crystal, space group, case, measured, functional, remark, calculated lowest direct band-gap energy E_dir [eV]
ZnPtO2, "P4/nmm, No. 129", -, -, LAK, -, 1.251
Pb4S2SeTe, "C2/m, No. 12", "(100) facet, 14.1 Å thick layer", -, r²SCAN, -, 1.649
Sb2Se2Te, "R-3m, No. 166", "2D sheet, 1-layer slab", -, PBE+D3(BJ), -, 1.079
ordered Cd0.5Zn0.5Te, "R3m, No. 160", "(11-20) facet, 8.9 Å thick layer", -, HSE06@PBE, -, 2.362
BiCuSeO, P4/nmm, "(100) surface, 3.9 Å film", -, HSE, -, 1.341
CdCl2, R-3m, "sheet, 1 layer", "bulk CdCl2 (R-3m): band gap 6.4 eV (single crystal, near-normal-incidence reflectance)", PBE0@PBE, -, 6.034
Al3P2As, Imm2, -, -, HSE06@PBE, -, 2.300
AlGa4InN6, "Cm, No. 8", "(010) facet, 14.7 Å thick layer", -, PBE0@PBE, -, 3.579
alpha-AlLiO2, -, "(11-20) facet, 8.4 Å thick layer", -, GGA-PBE, -, 3.523
AlGaPSb, "R3m, No. 160", "(11-20) facet, 6.2 Å thick layer", -, HSE06@PBE, -, 0.755
tetragonal BaO2, I4/mmm, "(001) surface, 10.1 Å film", -, HSE06@PBE, -, 4.108
Bi3SbTe6, "Cm, No. 8", "2D sheet, 1-layer slab", -, r²SCAN+D3(BJ), "doubtful: the k-points may have missed a band edge, or a crossing of bands", 1.430
YLa3O6, "P3m1, No. 156", "(11-20) facet, 3.8 Å thick layer", -, r²SCANh, -, 3.966
rutile GeO2, "P42/mnm, No. 136", -, band gap 4.68 eV (rutile), rSCAN, -, 2.236
A-type La2O3, -, "(0001) facet, 12.1 Å thick layer", "La2O3 (C-form, Ia-3): optical gap 5.6 eV (film, onset of strong absorption, UV absorption edge)", r²SCAN, -, 4.534
alpha′-Ga2S3, "Cc, No. 9", "(010) facet, 9.6 Å thick layer", bulk Ga2S3 (Cc): band gap 3.2 eV, HSE06@PBE, -, 2.968